Simulation summary

Within DFT (PBEsol), Mg3MnO4 (Pm-3m) (+2% biaxial strain in the (001) plane) is found to have a density of 4.016 g/cm³, a mean distance to the nearest neighbour of 2.098 Å, a shortest distance from Mg to its first shell of neighbours of 2.098 Å, a longest distance from Mg to its first shell of neighbours of 2.174 Å and a strain normal to the (001) plane of -1.539 %. Within DFT (PBE), SrGaAlTe4 (I222) is found to have a density of 4.858 g/cm³, a mean distance to the nearest neighbour of 2.782 Å, a lattice constant a of 6.736 Å, a lattice constant b of 8.372 Å, a lattice constant c of 8.421 Å and a mean distance from the Sr site to its 8 nearest neighbours of 3.531 Å. AuGaO2 (P3m1) was studied in DFT (PBE), where its density equals 8.907 g/cm³, its mean distance to the nearest neighbour equals 1.979 Å, its lattice constant a equals 3.147 Å, its lattice constant c equals 6.491 Å and its mean distance from the Au site to its 4 nearest neighbours equals 2.398 Å. Within DFT (PBEsol), SrAl2ZrO6 (R32) is found to have a density of 5.334 g/cm³, a mean distance to the nearest neighbour of 1.959 Å, a lattice constant a of 5.269 Å and a lattice constant c of 12.77 Å. Within DFT (PBEsol), Ga4PAs3 (Amm2) is found to have a density of 5.045 g/cm³ and a mean distance to the nearest neighbour of 2.405 Å. Within DFT (PBEsol), 4H-Si (P63/mmc) is found to have a density of 2.326 g/cm³, a mean distance to the nearest neighbour of 2.350 Å, a lattice constant a of 3.836 Å, a lattice constant c of 12.59 Å and a mean distance from the Si site to its 4 nearest neighbours of 2.353 Å. In the lab, it shows a = 3.837, c = 12.586 Å (4-layer polytype, synchrotron X-ray diffraction). In the lab, Si (amorphous) shows a density of 2.3 g/cm³ (298 K). Within r2SCAN meta-GGA, YLuSc8Ga2N12 (C2/m) is found to have a density of 5.556 g/cm³, a mean distance to the nearest neighbour of 2.222 Å, a lattice constant a of 9.087 Å, a lattice constant b of 9.080 Å, a lattice constant c of 7.118 Å and a β of the conventional cell of 108.6 °. SrAu2As2 (P4/nmm) was studied in DFT (PBE), where its density equals 9.190 g/cm³, its mean distance to the nearest neighbour equals 2.796 Å, its lattice constant a equals 4.609 Å, its lattice constant c equals 10.74 Å and its mean distance from the Au site to its first shell of neighbours equals 2.686 Å. Within r2SCAN meta-GGA, PbHfN2 (P4/nmm) is found to have a density of 10.69 g/cm³, a mean distance to the nearest neighbour of 2.119 Å, a lattice constant a of 4.020 Å, a lattice constant c of 7.952 Å and a mean distance from the Hf site to its 5 nearest neighbours of 2.126 Å. Within PBE+D3(BJ), Al4Te2SeS (P3m1) is found to have a density of 3.705 g/cm³, a mean distance to the nearest neighbour of 2.517 Å, a lattice constant a of 3.859 Å, a lattice constant c of 16.48 Å and a mean distance from the Al site to its 4 nearest neighbours of 2.540 Å. Within r2SCAN meta-GGA, Ag2CaSiO4 (I-42m) is found to have a density of 5.360 g/cm³, a mean distance to the nearest neighbour of 1.908 Å, a lattice constant a of 6.006 Å, a lattice constant c of 5.976 Å and a mean distance from the Ag site to its 4 nearest neighbours of 2.328 Å. PdFeCoNi (Pmm2) was studied in DFT (PBEsol), where its density equals 9.854 g/cm³, its mean distance to the nearest neighbour equals 2.482 Å, its lattice constant a equals 2.601 Å, its lattice constant b equals 3.446 Å, its lattice constant c equals 5.262 Å and its mean distance from the Pd site to its 12 nearest neighbours equals 2.591 Å. Mo2SSe2Te (P3m1) (P3m1 order with 4% unlike pairs) was studied in rev-vdW-DF2, where its density equals 6.704 g/cm³, its mean distance to the nearest neighbour equals 2.535 Å, its lattice constant a equals 3.327 Å and its lattice constant c equals 26.32 Å. LuNbO4 (P-4m2) was studied in r2SCAN meta-GGA, where its density equals 8.189 g/cm³, its mean distance to the nearest neighbour equals 2.071 Å, its lattice constant a equals 3.551 Å, its lattice constant c equals 5.337 Å and its mean distance from the Lu site to its 4 nearest neighbours equals 2.138 Å. Cd2SnGeAs4 (Aem2) was studied in r2SCAN meta-GGA, where its density equals 5.488 g/cm³, its mean distance to the nearest neighbour equals 2.521 Å, its lattice constant a equals 8.534 Å, its lattice constant b equals 8.511 Å and its lattice constant c equals 11.93 Å. Within DFT (PBE), EuSrO2 (P4/mmm) is found to have a density of 6.669 g/cm³ and a mean distance to the nearest neighbour of 2.564 Å. Within DFT (PBEsol), Mg3CdO4 (Pm-3m) ((110) in-plane biaxial strain of +1%) is found to have a density of 4.810 g/cm³, a mean distance to the nearest neighbour of 2.202 Å, a shortest distance from O to its first shell of neighbours of 2.202 Å, a longest distance from O to its first shell of neighbours of 2.220 Å and a strain normal to the (110) plane of -0.635 %. SnS (F-43m) was studied in DFT (PBEsol), where its density equals 3.784 g/cm³, its mean distance to the nearest neighbour equals 2.780 Å, its lattice constant a equals 6.420 Å and its shortest distance from Sn to another atom equals 2.780 Å. Measurements on SnS (orthorhombic, Pnma) find a density of 5.22 g/cm³ (298 K). Within DFT (PBE), Zr3GeO8 (Immm) is found to have a density of 5.352 g/cm³, a mean distance to the nearest neighbour of 2.003 Å, a lattice constant a of 6.387 Å, a lattice constant b of 6.788 Å, a lattice constant c of 6.789 Å and a mean distance from the Zr site to its 6 nearest neighbours of 2.111 Å. ScGaAl2N4 (P3m1) (P3m1 atomic arrangement with 30% mixed pairs) was studied in DFT (PBEsol), where its density equals 4.023 g/cm³, its mean distance to the nearest neighbour equals 1.929 Å, its lattice constant a equals 3.215 Å and its lattice constant c equals 20.73 Å. Within DFT (PBE), CSiO4 (P-6m2) is found to have a density of 2.121 g/cm³, a mean distance to the nearest neighbour of 1.431 Å, a lattice constant a of 4.864 Å, a lattice constant c of 7.954 Å and a mean distance from the C site to its 4 nearest neighbours of 1.374 Å. Sn2CN4 (Aea2) was studied in DFT (PBEsol), where its density equals 3.850 g/cm³, its mean distance to the nearest neighbour equals 1.675 Å, its lattice constant a equals 6.216 Å, its lattice constant b equals 15.11 Å, its lattice constant c equals 5.612 Å and its mean distance from the Sn site to its 4 nearest neighbours equals 2.026 Å. NbMo2Si6 (C2/m) was studied in DFT (PBE), where its density equals 5.982 g/cm³, its mean distance to the nearest neighbour equals 2.636 Å, its lattice constant a equals 8.630 Å, its lattice constant b equals 3.225 Å, its lattice constant c equals 9.758 Å and its β of the conventional cell equals 112.1 °. Within DFT (PBEsol), Sn2GeC (I212121) is found to have a density of 6.383 g/cm³, a mean distance to the nearest neighbour of 2.247 Å, a lattice constant a of 5.556 Å, a lattice constant b of 5.709 Å, a lattice constant c of 10.57 Å and a mean distance from the C site to its 4 nearest neighbours of 2.137 Å.